{"formula": "GeNiPdSi", "sg": "Pmn21", "case": "(100) face, 6.9 Å thick layer", "xc": "PBE", "electronic DOS in a window of about ±0.2 eV centered on the Fermi energy [states/eV per atom]": 0.417}
{"formula": "Co5NiPt2", "sg": "Immm", "xc": "PBEsol", "cell volume per atom [Å³/atom]": 11.8}
{"formula": "C2CuN2S2", "case": "lithium incorporated on the copper sublattice in a sheet, on 1 of 5 sublattice sites", "xc": "RPBE", "electronic DOS in a window of about ±0.4 eV centered on the Fermi energy [states/eV per atom]": 0.296}
{"formula": "HfNbO8Si2", "sg": "I-4m2", "case": "indium incorporated on the silicon sublattice (site 1 of 2), on 1 of 6 sublattice sites", "xc": "PBE", "electronic DOS in a window of about ±0.4 eV centered on the Fermi energy [states/eV per atom]": 0.206}
{"formula": "W3Mo2", "sg": "Fmmm", "case": "(010) surface, 6.7 Å film", "xc": "LDA", "workfunction [eV]": 4.81}
{"formula": "NbSe4Y", "sg": "P2/m", "case": "nanosheet, number of layers: 1", "xc": "PBE+D3(BJ)", "nearest-neighbor distance averaged over all atoms [Å]": 2.632, "thickness d from the bottommost to the topmost atom [Å]": 3.256, "a-axis lattice constant [Å]": 3.686, "cell length b [Å]": 6.671}
{"formula": "Cu2ZrP2", "sg": "P-3m1", "case": "(0001) surface, 6.1 Å film", "xc": "vdW-DF-C09", "electronic DOS in a window of about ±0.2 eV centered on the Fermi energy [states/eV per atom]": 0.174}
{"formula": "O6PbSnTiZr", "sg": "R3m", "xc": "r²SCAN+rVV10", "CBM effective mass [m₀]": 1.84}
{"formula": "Al2LiNaO4", "sg": "C2221", "xc": "PBEsol", "bulk modulus B0 [GPa]": 87}
{"formula": "L12 MnPt3", "sg": "Pm-3m", "xc": "PBE", "a-axis lattice constant [Å]": 3.928, "D_calc [g/cc]": 17.54, "nearest-neighbor distance averaged over all atoms [Å]": 2.777, "shortest interatomic distance d_min [Å]": 2.777, "lab value": "a = 3.89 Å (Cu3Au type, X-ray diffraction)"}
{"formula": "Co4Fe3In", "sg": "Pmmm", "xc": "PBEsol", "net spin moment [μB per atom]": 1.79}
{"formula": "Al2As3Ga2Sb", "sg": "R3m", "case": "(11-20) face, 10.4 Å thick layer", "xc": "PBEsol", "calculated smallest direct gap [eV]": 0.880}
{"formula": "MoS3SeTa", "sg": "P3m1", "case": "neutral selenium-on-molybdenum antisite, 24-atom supercell", "xc": "PBE", "electronic DOS in a window of about ±0.4 eV centered on the Fermi energy [states/eV per atom]": 0.481}
{"formula": "Mg4CdS5", "sg": "I-4m2", "xc": "PET-OMAD-S (machine-learned potential)", "E_form [eV atom⁻¹]": -1.26}
{"formula": "wurtzite SZn", "xc": "HSE06+D3(BJ)", "calculated largest eigenvalue gap in the neighborhood of the Fermi level [eV]": 3.551, "calculated ε(lowest unoccupied) − ε(highest occupied) [eV]": 3.551, "lab value": "band gap = 3.91 eV (2H, 2 K, gap at Gamma)"}
{"formula": "S2Sn", "sg": "Fd-3m", "case": "(001) face, 5.3 Å thick layer", "xc": "PW91", "calculated smallest direct gap [eV]": 1.260, "lab value": "bulk S2Sn (P-3m1): smallest direct gap = 2.88 eV (optical measurement)"}
{"formula": "MoSeTe", "sg": "P63mc", "case": "nanosheet, number of layers: 4", "xc": "LDA", "remark": "doubtful", "conduction band minimum below the vacuum level [eV]": 5.49}
{"formula": "Mo6W", "sg": "C2/m", "xc": "PBE", "a-axis lattice constant [Å]": 9.489, "cell length b [Å]": 4.471, "c [Å]": 5.245, "D_calc [g/cc]": 11.40, "nearest-neighbor distance averaged over all atoms [Å]": 2.736, "β angle of the conventional unit cell [deg]": 95.80}
{"formula": "Ni3Sn", "sg": "Pmmn", "case": "(100) face, 6.3 Å thick layer", "xc": "PBE", "remark": "doubtful: it includes the strain energy of another functional's geometry", "surface energy per unit area [J m⁻²]": 1.27}
{"formula": "Bi2LaLi", "sg": "P4/nmm", "case": "(100) face, 6.8 Å thick layer", "xc": "r2SCAN", "remark": "doubtful: it includes the strain energy of another functional's geometry", "surface energy per unit area [J m⁻²]": 0.96}
{"formula": "CdS5Zn4", "sg": "Cm", "case": "neutral sulfur-site vacancy (site 2 of 5), pure-element reservoirs, 30-atom supercell", "xc": "PBEsol", "ΔEf [eV]": 3.77}
{"formula": "Al2AsSb", "sg": "P4mm", "case": "nanosheet, number of layers: 1", "xc": "LDA", "remark": "doubtful", "ionization potential [eV]": 4.92}
{"formula": "w-AlN", "xc": "PBE", "calculated smallest direct gap [eV]": 4.034, "lab value": "band gap = 6.2 eV (wurtzite, 300 K, direct)"}
{"formula": "Al2O3", "sg": "R-3", "case": "(11-20) face, 7.2 Å thick layer", "xc": "HSE06@PBE", "ionization potential [eV]": 8.59}